compound & symmetry & case & theory & remark & result & experiment \\
\hline
TiMoSeTe$_{3}$ & P3m1 & - & DFT (LDA) & - & density of states within about 0.4 eV of the Fermi level 0.462 states/eV per atom & - \\
ZrO2 & P42/nmc & (100) surface, 5.4 Å film & HSEsol & - & calculated band gap 4.1 eV & bulk ZrO2 (tetragonal, P42/nmc): band gap 5.8 eV \\
(100)-oriented BaCaZr$_{2}$O$_{6}$ surface & Imm2 & 11.7 Å film & DFT-PBEsol & - & surface energy 1.1 J/m² & - \\
In4P2AsSb & Pmm2 & - & BLYP & - & calculated band gap 0.0 eV & - \\
(010)-oriented yttrium sesquioxide surface & Pccn & 6.1 Å film & PBE0@PBE & - & electron affinity 2.3 eV & Y2O3 (Ia-3): electron affinity 1.84 eV \\
GaVC2 & P63mc & (10-10) surface, 8.6 Å film & DFT-PBE & - & mean distance to the nearest neighbour 1.895 Å; distance between the film's outermost nuclei 7.684 Å; shortest distance between two atoms 1.723 Å & - \\
VPBr & P6$_{3}$mc & - & PBE+D3(BJ) & - & volume 18 Å³ per atom & - \\
YRh3B & R-3m & Zr substituting for Y, 1 in 7 & DFT-PBEsol & doubtful & density of states within about 0.4 eV of the Fermi level 0.498 states/eV per atom & - \\
beta-Si3N4 & P63/m & (0001) surface, 7.3 Å film & DFT-PBEsol & - & surface energy 2.9 J/m² & Si3N4 (phase not stated): mean surface energy 1.8 J/m² (clean powder surface) \\
(11$\bar{2}$0)-oriented trimagnesium diphosphide surface & P$\bar{3}$m1 & 12.4 Å film & DFT-PBEsol & - & mean distance to the nearest neighbour 2.554 Å; distance between the film's outermost nuclei 10.51 Å; shortest distance between two atoms 2.498 Å & - \\
Hg$_{2}$AsI & R3m & - & DFT-PBEsol & without LO-TO splitting & highest zone-center phonon frequency 193 cm⁻¹ & - \\
Janus SnSSe & P3m1 & - & rev-vdW-DF2 & - & calculated band gap 0.7 eV & SnSSe (alloy, P-3m1): band gap 1.59 eV (nanostructure, diffuse reflectance) \\
gallium(III) antimonide-I & - & Sn atom occupying a Ga lattice site (SnGa), 1 in 16 & r2SCAN+rVV10 & doubtful: it includes the strain energy of another functional's geometry & substitution energy 1.1 eV & - \\
SnSi3 & P3m1 & (11-20) surface, 6.1 Å film, hydrogen-capped & HSE03 & - & calculated smallest direct gap 2.908 eV & - \\
(100)-oriented Ag$_{2}$NiSn surface & P4/nmm & 4.2 Å film & DFT-PBEsol & - & mean distance to the nearest neighbour 2.612 Å; distance between the film's outermost nuclei 2.356 Å; shortest distance between two atoms 2.524 Å & - \\
AlBNAs & Cm & neutral H interstitial defect (H$_\text{i}$), under -1.5% of biaxial strain in the (10-10) plane (on the ordered crystal's own axes), 36-atom cell & DFT-PBEsol & - & calculated widest gap near the Fermi level 0.390 eV; calculated gap between filled and empty levels 0.000 eV & - \\